Calculated properties

Crystal  Symmetry  Functional  Theoretical E_gap [eV]  observed
TlZnGaSe4  I-4  HSE06 hybrid DFT  1.40  -
Ag3AuTe2  I4132  HSE06 hybrid DFT  0.52  band gap = 0.58 eV (cubic petzite, powder, 300 K, UV-Vis-NIR diffuse reflectance)
K2GeSi3O9  P63/m  HSE06 hybrid DFT  6.29  -
potassium cyanide (KCN)  Imm2  r2SCAN meta-GGA  5.98  -
ScZrCo  Fmmm  r2SCAN meta-GGA  0.00  -
K3P4F3  P2/m  an optimally tuned hybrid  2.34  -
TlScO2  R-3m  HSE06 hybrid DFT  1.45  -
KCu4P2  R-3m  DFT (PBE)  0.00  -
Hg3RhSe2F5  C2/m  HSE06 hybrid DFT  1.58  -
Zr5Ti9S28  P2/m  HSE06 hybrid DFT  0.97  -
sodium tetrafluoroaluminate (NaAlF4)  Cmcm  HSE06 hybrid DFT  9.19  -
thorium triselenide (ThSe3)  P21/m  HSE06 hybrid DFT  1.92  -
MgGeTe2  R-3m  HSE06+D3  0.49  -
RbBe2F5  P321  HSE06 hybrid DFT  9.49  -
Tl2Ag2SnTe4  C222  r2SCAN+rVV10  0.00  -
SrCuP  P63/mmc  HSE06 hybrid DFT  0.35  -
InAlHfS5  P-3m1  r2SCAN+rVV10  1.46  -
CdVO2(PO4)  P1  r2SCAN meta-GGA  2.72  -
Na5BaPbBi  R3m  HSE06 hybrid DFT  0.00  -
AgHgGaSe3  C2221  HSE06 hybrid DFT  1.55  -
potassium aluminum sulfate (KAl(SO4)2)  P-3  HSE06 hybrid DFT  8.09  -
Ba3SrTa2O9  P63/m  DD-r2SCANH with spin-orbit coupling  6.91  -
BaNiS2  P4/nmm  r2SCAN+rVV10  0.00  -
K2C2O4·H2O  C2/c  r2SCAN+rVV10  3.94  -